We ran BLYP on nickel(II) oxide (NiO) (Fm-3m, cubic) and found that its cell volume per atom is 9.6 Å³ per atom. Experimentally, it has a volume of 9.11 Å³/atom (diffraction).
When Ag1 In3 K2 Se6 (C2/c, monoclinic) is calculated with PBE0, the cell volume per atom is 31.0 Å³ per atom. Experimentally, Ag1 In3 K2 Se6 (C2/c) has a volume of 29.69 Å³/atom (293 K, diffraction).
When LaPdBi (F-43m) is calculated with r²SCAN+rVV10, corrected for spin-orbit coupling, the calculated energy gap is 0.16 eV. When it is measured, the band gap is 0.05 eV (polycrystal, thermal activation of resistivity above room temperature).
We ran DFT-LDA on LiNiPO4 (Pnma) and found that its formation energy is -2.12 eV atom⁻¹.
When wolframite-type manganese molybdate is calculated with PBE+D3 (remark: D3 may have made this false; in its own antiferromagnetic order), the magnetization M is 0.00 μ_B/atom.
We ran DFT-LDA on K1 O6 Os2 (Fd-3m, cubic) and found that its longitudinal velocity of sound is 6.10 km/s, its transverse sound velocity is 3.51 km/s and its Θ$_{D}$ is 482 K. Measurements on it find a Debye temperature of 280 K (β-pyrochlore).
We ran r²SCAN+D4 on spessartine garnet Mn$_{3}$Al$_{2}$Si$_{3}$O$_{12}$ and found that its elastic modulus C$_{33}$ is 314 GPa, its elastic modulus C$_{44}$ is 93.1 GPa and its elastic modulus C$_{66}$ is 93.1 GPa. In the lab, it shows a C44 of 95.2 GPa (spessartite, garnet, single crystal, 298 K, 95 mol% spessartite).
When aeschynite-type calcium metatantalate (with r2SCAN cell and atomic positions) is calculated with r²SCAN with independent particles and HSE06's gap, at long wavelengths, the refractive index is 2.07 and the birefringence δ is 0.0797.
When D03 Fe$_{3}$Ga is calculated with DFT (PBE), the magnetization M is 1.54 μ_B/atom.
We ran DFT (PBEsol) on tetragonal strontium dicarbide and found that its calculated direct gap E$_{g}$^dir is 2.27 eV.
We ran PET-OMat (a learned potential that was trained on PBE), at its own relaxed structure and not DFT's on palladium silicide (Pd$_{2}$Si) (P-62m, hexagonal) and found that its formation energy is -0.69 eV atom⁻¹. When Pd2Si (P-62m) is measured, the formation enthalpy is -240.2 kJ/mol.
When tetragonal TiRh is calculated with r²SCAN0, the local spin moment on Ti is 0.54 μ_B.
When hexagonal nickel monosulfide is calculated with r²SCANh, the lattice parameter a is 3.478 Å and the lattice parameter c is 5.500 Å. When it is measured, a = 3.427, c = 5.311 Å (NiAs type).
When Na2In2GeS6 (Cc) (on the r2SCAN+rVV10 structure) is calculated with G0W0@PBE, the calculated energy gap is 3.74 eV. When it is measured, the band gap is 3.17 eV (powder, 298 K, UV-vis diffuse reflectance).
When zinc-blende InP (F-43m) is calculated with optB86b-vdW, the lattice parameter a is 5.919 Å. In the lab, InP (F-43m) shows a = 5.866 Å (zincblende).
We ran r²SCANh on lacunar spinel GaNb$_{4}$S$_{8}$ and found that its calculated energy gap is 0.00 eV. Experiment gives it a band gap of 0.13 eV (cubic lacunar spinel, single crystal, 300 K, infrared reflectivity).